hafnium palladium germanide (Hf$_{2}$PdGe$_{2}$) in P4/mbm | LDA | density of states within about 0.2 eV of the Fermi level: 0.415 states/eV per atom
hafnium niobium vanadium carbide (HfNbV$_{2}$C$_{4}$) in R3m, B substituting for C (B$_{\mathrm{C}}$) (site 8 of 8), x_B = 12.5% | LDA | density of states within about 0.4 eV of the Fermi level: 0.426 states/eV per atom
hafnium niobium telluride (Hf$_{2}$NbTe$_{6}$) in C2/m, sheet, 2L | rVV10 | density of states within about 0.2 eV of the Fermi level: 0.540 states/eV per atom
Ca-Hf-Ni compound CaHfNi$_{2}$ in P4/mmm | HSE | calculated band gap: 0.00 eV
barium nitride (Ba$_{2}$N) in R-3m | PET-MAD-S 1.6 (machine-learned potential) | volume: 34.2 Å³/atom [observed: volume 35.03 Å³/atom (293 K, diffraction)]
Ru-Rh-Pt compound RuRh$_{4}$Pt$_{4}$, (100) film, thickness ≈ 8 Å, indices referred to the ordered cell, Pd substituted for the outermost Pt | HISS | calculated band gap: 0.00 eV
Be2Hf in P6/mmm, (11-20) surface, 15.1 Å film | HSE (remark: doubtful: it includes the strain energy of another functional's geometry) | surface energy: 2.76 J/m2
NiAs-type SnCu in P63/mmc, In substituting for Sn, 6.25% In | BEEF-vdW | density of states within about 0.4 eV of the Fermi level: 0.335 states/eV per atom
TiMo3S6Se2 in Pmm2, neutral Se vacancy, 48-atom cell, from the pure elements | r²SCAN+D3(BJ) | formation energy: 3.03 eV
TaMoS$_{3}$Te in Pm, neutral S vacancy (VS) (site 6 of 6), 24 atoms/cell | r²SCAN+D3(BJ) | mean outward shift of the defect site's first shell of neighbours: -0.068 Å | largest shift of a host atom: 0.113 Å
Ba3In2O4S2 in I4/mmm, neutral S vacancy, 33-atom cell | r²SCAN+rVV10 | net spin moment of the cell: 0.000 μB | largest spin moment on one atom: 0.000 μB
Sc2NiCu6 in C2/m, (100) surface, 10.9 Å film | v2-sregTM | work function: 4.48 eV
Nb-V compound Nb$_{5}$V in C2/m | optB88-vdW | density of states within about 0.2 eV of the Fermi level: 1.569 states/eV per atom
half-Heusler NbIrGe, neutral interstitial Li atom (Li$_{\mathrm{i}}$), 24-atom cell, μ$_{i}$ = μ$_{i}$(pure element) | HSE (remark: doubtful: it includes the strain energy of another functional's geometry) | formation energy: 0.44 eV
ordered Hf$_{0.5}$Zr$_{1.5}$C in P-3m1 | SG4 (remark: doubtful: the average over energy may be far from the value at the Fermi level itself, and can even change the other way) | density of states within about 0.4 eV of the Fermi level: 0.797 states/eV per atom
TaW4N5 in Cm, neutral O interstitial, 30-atom cell, from the pure elements | LDA (remark: doubtful: it includes the strain energy of another functional's geometry) | formation energy: 2.46 eV
MgGeO3 in P21/m, sheet, 2 layers | HSE06+D3 | electron affinity: 3.74 eV
chromium manganese silicide (Cr$_{5}$MnSi$_{2}$) in P-4m2, neutral Si on the Cr site (SiCr) (site 2 of 2), 32 atoms/cell | SG4 | density of states within about 0.4 eV of the Fermi level: 0.794 states/eV per atom
calcium gold zinc antimonide (Ca$_{3}$Au$_{2}$Zn$_{2}$Sb$_{4}$) in P-3m1, Lu substituting for Ca (LuCa) (12-fold site), 1 of 9 replaced | GAM (remark: doubtful: it includes the strain energy of another functional's geometry) | substitution energy: 1.24 eV
calcium platinum germanide (Ca$_{2}$PtGe$_{2}$) in C2/m, neutral Ca vacancy (VCa) (8-fold site), 30 atoms/cell | optB88-vdW | density of states within about 0.4 eV of the Fermi level: 0.485 states/eV per atom
CaAg in Pm-3m | r²SCAN | lattice constant a: 3.685 Å | density: 4.910 g/cm³ | mean distance to the nearest neighbour: 3.191 Å | mean distance from Ag to its 8 nearest neighbours: 3.191 Å
lead mercury zinc telluride (PbHgZn$_{2}$Te$_{4}$) in Pmm2, neutral native Pb interstitial (Pb$_{\mathrm{i}}$), 32-atom cell, μ$_{i}$ = μ$_{i}$(pure element) | r²SCAN+SOC (remark: doubtful: it includes the strain energy of another functional's geometry) | formation energy: 1.26 eV
magnesium titanium nitride (MgTi$_{4}$N$_{5}$) in Immm, neutral native N interstitial (N$_{\mathrm{i}}$), 50-atom cell, μ$_{i}$ = μ$_{i}$(pure element) | HSE (remark: doubtful: it includes the strain energy of another functional's geometry) | formation energy: 4.06 eV
Sc$_{4}$PSe$_{2}$S in P2/m, neutral Se on the P site (SeP), 32 atoms/cell | r²SCAN | mean outward shift of the defect site's first shell of neighbours: 0.119 Å | largest shift of a host atom: 0.132 Å
ZrSnS$_{3}$Se in Cm | rVV10 | volume: 24.5 Å³/atom
BaPbZr2O6 in R3 | r²SCAN+rVV10 (remark: doubtful: it includes the strain energy of another functional's geometry) | formation energy: -3.18 eV/atom
alpha-V2O5 in Pmmn | HSE (remark: doubtful: it relaxed to a cell whose proportions differ from the given one's by over 8%) | calculated widest gap near the Fermi level: 3.736 eV | calculated gap between filled and empty levels: 3.736 eV [observed: band gap 2.17 eV (n-type, bulk oxide)]
Hf3Ti2S4Se6 in Cm, sheet, 1 layer | vdW-DF (remark: doubtful: it includes the strain energy of another functional's geometry) | formation energy: -1.39 eV/atom
Mn-Co-Ni compound Mn$_{4}$Co$_{3}$Ni in I4/mmm, (100)-oriented surface, 10.0 Å slab | HSE12 (remark: doubtful: the cells may be in different spin or electronic states, so their differences needn't come from the stated change) | magnetic moment: 2.68 μB/atom
Co-Pd-Ni compound CoPd$_{3}$Ni$_{4}$ in C2/m | r²SCAN | density of states within about 0.4 eV of the Fermi level: 1.029 states/eV per atom | spin polarisation near the Fermi level: -71.77 % | largest spin moment on one atom: 2.192 μB
Ba2Au in P-3m1 | rMGGAC | density of states within about 0.4 eV of the Fermi level: 0.899 states/eV per atom
platinum telluride (Pt$_{2}$Te$_{3}$) in R-3c, neutral Pt vacancy (VPt), 30-site supercell, μ_Te at the Te-rich limit | BEEF-vdW (remark: doubtful: it includes the strain energy of another functional's geometry) | formation energy: -0.22 eV